Compound, Space group, Case, Functional, Remark, Result, experiment
TaMo2, P-3m1, -, DFT (PBEsol), -, lowest optical-branch frequency at the BZ center (negative for an imaginary mode) 166.6 1/cm; e-ph resistivity at room temperature (I ∥ ab) 4.554 micro-ohm cm; phonon-limited electrical resistivity ρc at room temperature 4.255 micro-ohm cm; electron-phonon coupling strength λ 0.247; electronic MFP λe (T = 300 K) 18.03 nm, -
Nb3Al, Immm, -, DFT (PBEsol), -, density of states within about 0.2 eV of the Fermi energy 0.997 states/eV per atom; average electron speed at the Fermi level 3.226 10⁵ m/s; orientationally averaged unscreened plasma frequency 4.566 eV; orientationally averaged ρλ figure of merit 9.306 10⁻¹⁶ Ω m², -
TiRh2In, Fm-3m, on the lattice of TiCu2In, rev-vdW-DF2, -, density of states within about 0.2 eV of the Fermi energy 0.865 states/eV per atom; average electron speed at the Fermi level 2.544 10⁵ m/s, -
hexagonal NbB2, -, -, DFT (PBE), -, formation energy per atom -0.73 eV per atom, "formation enthalpy -181 kJ/mol (298 K, direct synthesis calorimetry)"
SrSi, Cmcm, -, DFT (PBEsol), -, atomic volume 26.7 A^3/atom, volume 27.64 Å³/atom (diffraction)
face-centered cubic Ag, -, -1% biaxial strain in the (001) plane, DFT (r2SCAN), -, e-ph resistivity at room temperature (I ∥ ab) 1.749 micro-ohm cm; phonon-limited electrical resistivity ρc at room temperature 1.766 micro-ohm cm; electron-phonon coupling strength λ 0.139; electronic MFP λe (T = 300 K) 49.94 nm, "unstrained Ag (Fm-3m): resistivity 1.62 μΩ cm (300 K, conductivity), resistivity 1.59 μΩ cm (bulk), electron–phonon coupling constant 0.1 (point-contact (transport-like) lambda, free-electron model, point-contact spectroscopy)"
BiIn2, Fm-3m, on the lattice of AuIn2, DFT (LDA), -, calculated electronic band gap 0.00 eV, -
BaGaSnH, P3m1, on the lattice of SrGaSnH, DFT (LDA), -, calculated electronic band gap 0.53 eV, -
MgZnSe2, R3m, -, PET-OMAD-S (machine-learned potential), without LO-TO splitting, ω_max(Γ) 289 1/cm, -
CdAs2, I4122, at 1 GPa, DFT (PBEsol), without LO-TO splitting, ω_max(Γ) 257 1/cm, -
CdTl2Te4, I-4, -, PET-OMAD-S (machine-learned potential), -, polycrystalline shear modulus in the Voigt-Reuss-Hill approximation 13.64 GPa; E_Hill 34.59 GPa; single-crystal elastic constant C11 35.59 GPa; single-crystal elastic constant C12 18.79 GPa; single-crystal elastic constant C13 19.57 GPa; single-crystal elastic constant C33 36.07 GPa, -
ordered Ba0.5Sr0.5, Pm-3m, -, DFT (LDA), -, density of states within about 0.4 eV of the Fermi energy 1.391 states/eV per atom; mixing energy relative to Ba and Sr in the Im-3m structure 3.821 meV/atom, -